DFT results

- K2SnGeO4 (C2): LDA (remark: without LO-TO splitting) highest optical phonon frequency at Γ 682 1/cm
- MgCuF4 (Cmmm): SevenNet-l3i5 (machine-learned potential) (remark: without LO-TO splitting) highest optical phonon frequency at Γ 475 1/cm
- Ag5FBr4 (I4/mmm): PET-MAD-S 1.6 (machine-learned potential) (remark: without LO-TO splitting) highest optical phonon frequency at Γ 207 1/cm
- CsCl-type ruthenium aluminide: LAK (remark: without LO-TO splitting) highest optical phonon frequency at Γ 315 1/cm
- ReWO6 (P4/mmm): PET-MAD-S 1.6 (machine-learned potential) (remark: without LO-TO splitting) highest optical phonon frequency at Γ 896 1/cm
- LiInO (P4/mmm), biaxially strained by +0.8% in the (110) plane: LDA (remark: without LO-TO splitting) highest optical phonon frequency at Γ 375 1/cm
- AuBi3Ag3Sb (Pmm2): PET-OMAD-S (machine-learned potential) (remark: without LO-TO splitting) highest optical phonon frequency at Γ 131 1/cm
- Al2NP (P3m1), -1.2% uniaxial deformation along [1-100]: PW91 (remark: doubtful: the k-mesh, or the interpolation on it, may be too coarse; without LO-TO splitting) highest optical phonon frequency at Γ 629 1/cm
- NiAs-type nickel bismuthide, +2% strain along [0001], no Poisson relaxation: LDA (remark: without LO-TO splitting) highest optical phonon frequency at Γ 204 1/cm
- cubic MoBaO3, at 5 GPa: r2SCAN (remark: without LO-TO splitting) highest optical phonon frequency at Γ 569 1/cm
- SnSi3 (P3m1), at 2 GPa: GFN1-xTB (tight binding) (remark: without LO-TO splitting) highest optical phonon frequency at Γ 467 1/cm
- titanium trichloride, two-dimensional crystal: SevenNet-0+D3(BJ) (machine-learned potential) (remark: without LO-TO splitting) highest optical phonon frequency at Γ 303 1/cm
- hcp iridium: PBE (remark: without LO-TO splitting) highest optical phonon frequency at Γ 199 1/cm
- TiZr2HfO8 (C222), +1.6% uniaxial deformation along [001]: PBEsol (remark: without LO-TO splitting) highest optical phonon frequency at Γ 803 1/cm
- fluorite-type lutetium dihydride, biaxially strained by -3% in the (001) plane, cell otherwise fixed: PBEsol (remark: without LO-TO splitting) highest optical phonon frequency at Γ 1284 1/cm [expt.: unstrained LuH2 (Fm-3m): highest zone-centre phonon = 1200 cm⁻¹ (powder, Raman spectroscopy)]
- Cu3AgO2 (R-3m): SevenNet-l3i5 (machine-learned potential) (remark: doubtful: it relaxed to a cell whose proportions differ from the given one's by over 8%; without LO-TO splitting) highest optical phonon frequency at Γ 599 1/cm
- 2H-tungsten diselenide (P6_3/mmc), -1.5% uniaxial deformation along [0001]: PBE+D3(BJ) (remark: without LO-TO splitting) highest optical phonon frequency at Γ 307 1/cm [expt.: unstrained WSe2 (P63/mmc): highest zone-centre phonon = 310 cm⁻¹ (resonant Raman scattering)]
- NbPb2LaO6 (P4/mmm): SevenNet-l3i5 (machine-learned potential) (remark: without LO-TO splitting) highest optical phonon frequency at Γ 712 1/cm
- Ga2TeSe (R3m), biaxially strained by +1% in the (0001) plane: LDA (remark: without LO-TO splitting) highest optical phonon frequency at Γ 298 1/cm
- Sn3ZrC4 (P-43m), +1% uniaxial deformation along [001]: PBEsol (remark: without LO-TO splitting) highest optical phonon frequency at Γ 690 1/cm
- AsAlO3 (R3m): PBE (remark: without LO-TO splitting) highest optical phonon frequency at Γ 741 1/cm
- PdTe2, sheet: r2SCAN (remark: without LO-TO splitting) highest optical phonon frequency at Γ 217 1/cm
- TaTi2LaO8 (I-4m2): SevenNet-l3i5 (machine-learned potential) (remark: without LO-TO splitting) highest optical phonon frequency at Γ 845 1/cm
- W3Ag (P2/m): EAM (force field) (remark: without LO-TO splitting) highest optical phonon frequency at Γ 223 1/cm
- Cd2SeTe (P-4m2), -0.8% biaxial strain in the (001) plane: PBE+SOC (remark: without LO-TO splitting) highest optical phonon frequency at Γ 167 1/cm
- AlIn2AsSb2 (P3m1), biaxially strained by +2% in the (0001) plane: PET-OMat-S (machine-learned potential) (remark: without LO-TO splitting) highest optical phonon frequency at Γ 295 1/cm
- Mg2PCl (P-6m2): PBEsol (remark: without LO-TO splitting) highest optical phonon frequency at Γ 340 1/cm
- hexagonal cadmium selenide, biaxially strained by +1.6% in the (11-20) plane: bond-order (force field) (remark: without LO-TO splitting) highest optical phonon frequency at Γ 222 1/cm
- Si2CGe (I-42d), biaxially strained by +2% in the (001) plane, cell otherwise fixed: LDA (remark: without LO-TO splitting) highest optical phonon frequency at Γ 680 1/cm
- lithium indium diselenide (P-4m2): PBEsol (remark: without LO-TO splitting) highest optical phonon frequency at Γ 356 1/cm
- RuFe (P4/mmm), +1% strain along [100], no Poisson relaxation: PBE (remark: doubtful; without LO-TO splitting) highest optical phonon frequency at Γ 154 1/cm
- AlB2-type HfB2 (P6/mmm): PBEsol (remark: without LO-TO splitting) highest optical phonon frequency at Γ 826 1/cm